Computed values

DFT-PBEsol predicts that PtRu₃ (P6̄m2, #187) has a volume of 13.8 Å³ per atom.
DFT-PBEsol predicts that InGa₂As₃ (I4̄m2, #119) has a volume of 24.5 Å³ per atom.
GFN1-xTB (tight binding) gives zinc-blende BP (F-43m) a volume of 12.0 Å³ per atom. When it is measured, the volume is 11.68 Å³/atom (diffraction).
DFT-PBEsol gives fluorite-type LaH₂ (Fm3̄m, #225) a volume of 14.6 Å³ per atom. In experiments on it, the volume is 15.09 Å³/atom (diffraction).
PBE+SOC predicts that body-centered cubic Rb (biaxial ε_∥ = -0.8%, (001) plane) has a volume of 73.6 Å³ per atom. Experimentally, unstrained Rb (Im-3m) has a volume of 88.23 Å³/atom (77 K, diffraction).
DFT-r2SCAN gives YGaN2 (P-4m2) a volume of 14.7 Å³ per atom.
DFT (LDA) predicts that NaBiS₂ (R3̄m, #166) has a volume of 23.0 Å³ per atom.
optB88-vdW gives rutile RuO₂ (external pressure of 3 GPa) a volume of 10.6 Å³ per atom. Experimentally, RuO2 (P42/mnm) at ambient pressure has a volume of 10.46 Å³/atom (diffraction).
DFT (LDA) predicts that GeO₂ (I4₁/amd, #141) has a volume of 10.1 Å³ per atom. As measured, GeO2 (P42/mnm) has a volume of 9.23 Å³/atom (diffraction).
DFT-PBEsol predicts that B₂AsSb (P4̄m2, #115) (biaxial ε_∥ = +3%, (100) plane) has a volume of 16.5 Å³ per atom.
DFT-PBEsol gives AlB2-type YB₂ (P6/mmm, #191) a volume of 11.8 Å³ per atom. In the lab, it shows a volume of 12.12 Å³/atom (diffraction).
DFT-PBE predicts that LuIn₃ (Pm3̄m, #221) has a volume of 24.6 Å³ per atom. Experimentally, it has a volume of 23.59 Å³/atom (diffraction).
DFT-r2SCAN gives B1 LiCl a volume of 16.8 Å³ per atom. Measurements on it find a volume of 17.00 Å³/atom (diffraction).
DFT-r2SCAN gives Nb₂GaC MAX phase (P6₃/mmc, #194) a volume of 14.4 Å³ per atom.
PBE+D3(BJ) gives rhombohedral Sb (R3̄m, #166) (uniaxial [11̄00] strain of -1%) a volume of 29.6 Å³ per atom. When unstrained Sb (R-3m) is measured, the volume is 30.14 Å³/atom (diffraction).
rSCAN predicts that AlSb has a volume of 29.3 Å³ per atom. In the lab, it shows a volume of 28.86 Å³/atom (diffraction).
DFT-PBEsol predicts that famatinite-type InGa₃P₄ (I4̄2m, #121) has a volume of 21.3 Å³ per atom.
MEAM (force field) predicts that alpha-Cr (external pressure of 4 GPa) has a volume of 11.7 Å³ per atom. When Cr (Im-3m) at ambient pressure is measured, the volume is 11.99 Å³/atom (diffraction).
DFT-PBEsol gives InP (uniaxial [111] strain of -1.5%) a volume of 25.1 Å³ per atom. Experiment gives unstrained InP (F-43m) a volume of 25.41 Å³/atom (diffraction).
DFT-PBEsol gives ZnTe (external pressure of 1 GPa) a volume of 27.4 Å³ per atom. When ZnTe (F-43m) at ambient pressure is measured, the volume is 28.22 Å³/atom (diffraction).
DFT-PBEsol gives YTaS₄ (P2/c, #13) a volume of 21.1 Å³ per atom.
GFN1-xTB (tight binding) gives GaP (biaxial ε_∥ = +1.5%, (001) plane) a volume of 22.9 Å³ per atom. In the lab, unstrained GaP (F-43m) shows a volume of 20.24 Å³/atom (diffraction).
DFT-PBE predicts that D022 TaAl3 (I4/mmm) has a volume of 15.9 Å³ per atom. When it is measured, the volume is 15.75 Å³/atom (293 K, diffraction).
DFT-PBEsol predicts that B₃P₂N (Imm2, #44) has a volume of 9.5 Å³ per atom.
MEAM (force field) gives AlN (uniaxial [112̄0] strain of -2.25%) a volume of 10.4 Å³ per atom. When unstrained AlN (P63mc) is measured, the volume is 10.43 Å³/atom (diffraction).
PET-MAD-S 1.6 (machine-learned potential) gives ZnSe (biaxial ε_∥ = +2%, (110) plane) a volume of 23.4 Å³ per atom. Experiment gives unstrained ZnSe (F-43m) a volume of 22.76 Å³/atom (diffraction).
GFN1-xTB (tight binding) predicts that B₂NP (P4̄m2, #115) (uniaxial [001] strain of -0.5%) has a volume of 8.8 Å³ per atom.
DFT-PBE predicts that cubic BAs (F4̄3m, #216) (external pressure of 5 GPa) has a volume of 13.4 Å³ per atom. In experiments on BAs (F-43m) at ambient pressure, the volume is 13.63 Å³/atom (diffraction).
PET-OMAD-S (machine-learned potential) predicts that Cd₂ZnSe₃ (I4̄m2, #119) has a volume of 26.1 Å³ per atom.
GFN1-xTB (tight binding) gives Rh (Fm-3m) (at 5 GPa) a volume of 13.9 Å³ per atom. In experiments on Rh (Fm-3m) at ambient pressure, the volume is 13.75 Å³/atom (diffraction).
DFT-PBE predicts that KBiS₂ (R3̄m, #166) has a volume of 28.1 Å³ per atom. As measured, it has a volume of 27.18 Å³/atom (293 K, diffraction).
Stillinger-Weber (force field) predicts that CdTe (external pressure of 1 GPa) has a volume of 33.3 Å³ per atom. When CdTe (F-43m) at ambient pressure is measured, the volume is 34.01 Å³/atom (diffraction).